DFT results

| compound | symmetry | case | experiment | functional | remark | result |
|---|---|---|---|---|---|---|
| CuRu₃ | Pm3̄m, no. 221 | - | - | DFT-PBEsol | - | ΔE_mix vs. Fm3̄m Cu and Fm3̄m Ru 303.1 meV atom⁻¹; isotropic Poisson ratio (VRH) 0.321; polycrystalline longitudinal sound velocity 6.118 km s⁻¹; speed of sound (shear waves, polycrystal) 3.143 km s⁻¹; elastic Debye temperature θ_D 445.3 K |
| Sc₃Ga₂N₅ (110) | I4/mmm, no. 139 | slab thickness = 8.8 Å | - | DFT-PBEsol | - | E_surf 1.09 J/m2 |
| alpha-BeI2 | Ibam | B substituting for Be, 25% B | - | DFT-HSE06 | - | calculated maximum gap around the Fermi energy 2.467 eV; calculated HOMO-LUMO gap 0.000 eV |
| SrCu₂Sb₂ | Cmme, no. 67 | Si substituting for Sb (5-fold site), substitution level 1/12 | - | DFT-r2SCAN | - | ΔE_sub 0.59 eV |
| Sn₆C₅Ge | P3m1, no. 156 | - | - | rev-vdW-DF2 | - | a-axis lattice constant 3.647 Å; c-axis length 18.78 Å |
| Ga₂AlP₃ | P6₃mc, no. 186 | - | - | DFT-PBEsol | - | a-axis lattice constant 3.840 Å; c-axis length 18.99 Å |
| SnSSe | P2₁/m, no. 11 | P substituting for Se, substitution level 1/8 | SnSSe (alloy, P-3m1): band gap = 1.59 eV (nanostructure, diffuse reflectance) | PBE+D3 | - | calculated maximum gap around the Fermi energy 0.424 eV; calculated HOMO-LUMO gap 0.051 eV |
| Sn₂SiGeO₈ | Immm, no. 71 | neutral vacant O site (next to 1 Ge, 1 Si and 1 Sn), 24-atom cell, chemical potentials of the pure elements | - | DFT (LDA) | doubtful: it includes the strain energy of another functional's geometry | defect formation energy 4.47 eV |
| Pt₃SSe₅ | - | neutral Pt-on-Se antisite defect (site 3 of 5) in a sheet, 27-atom cell, chemical potentials of the pure elements | - | DFT-PBE | doubtful: it includes the strain energy of another functional's geometry | defect formation energy 1.84 eV |
| zinc-blende GaSb | F-43m | (110) surface, 11.0 Å film | ionisation energy = 4.76 eV (single crystal, (110) face, photoelectric threshold) | revPBE | - | E_vac − E_VBM 4.29 eV |
| beta-PdCu | - | - | - | DFT-r2SCAN | doubtful | density of states within about 0.4 eV of the Fermi energy 0.584 states/eV per atom |
| ScAlO3 perovskite | Pnma | - | - | DFT-HSE06 | - | calculated maximum gap around the Fermi energy 6.549 eV; calculated HOMO-LUMO gap 6.549 eV |
| RuNiGe2 | Pmn21 | - | - | PET-OMat-S (machine-learned potential) | without LO-TO splitting | maximum zone-center phonon frequency (no LO-TO splitting) 290 cm-1 |
| zinc-blende InP (110) | - | slab thickness = 16.6 Å | electron affinity = 4.4 eV ((110) face, derived from the photoelectric threshold) | DFT-PBE | - | electron affinity 3.84 eV |
| Ge2N2O | Cmc21 | - | - | DFT-PBEsol | - | direction-averaged hole mass m_h (harmonic mean) 1.460 m0 |
| LiZnSb | Cmc2₁, no. 36 | neutral interstitial Zn, 24-atom cell, chemical potentials of the pure elements | - | SevenNet-l3i5 (machine-learned potential) | - | defect formation energy 1.15 eV |
| TiPdZn₂ | P4/mmm, no. 123 | In substituting for Zn, 6.25% In doping | - | DFT-PBE | - | density of states within about 0.4 eV of the Fermi energy 0.743 states/eV per atom |
| Zr₄WC₅ | R3̄m, no. 166 | - | - | DFT-r2SCAN | - | density of states within about 0.4 eV of the Fermi energy 0.213 states/eV per atom |
| 1T-ZrTe₂ | P3̄m1, no. 164 | Bi substituting for Te, substitution level 1/18 | - | DFT (LDA) | - | density of states within about 0.4 eV of the Fermi energy 0.374 states/eV per atom |
| TiTaSi₄ (110) | F222, no. 22 | slab thickness = 6.2 Å | - | DFT-r2SCAN | - | WF 4.23 eV |
| SrPtIn₂ (001) | Cmcm, no. 63 | slab thickness = 12.0 Å | - | DFT-PBEsol | - | calculated energy band gap 0.00 eV |
| WVS₃Se | P3m1, no. 156 | neutral vacant S site (site 3 of 3), 24-atom simulation cell | - | PBE+D3(BJ) | - | mean outward relaxation of the nearest neighbours around the defect 0.198 Å; maximum host-atom displacement 0.567 Å |
| Cs₂Ga₂Br₃Cl₃ (110) | Fmm2, no. 42 | slab thickness = 11.3 Å | - | DFT-r2SCAN | doubtful: it includes the strain energy of another functional's geometry | E_surf 0.13 J/m2 |
| BeCdSn₂P₄ (100) | I4̄, no. 82 | slab thickness = 8.5 Å | - | HSE06@PBE | - | electron affinity 3.72 eV |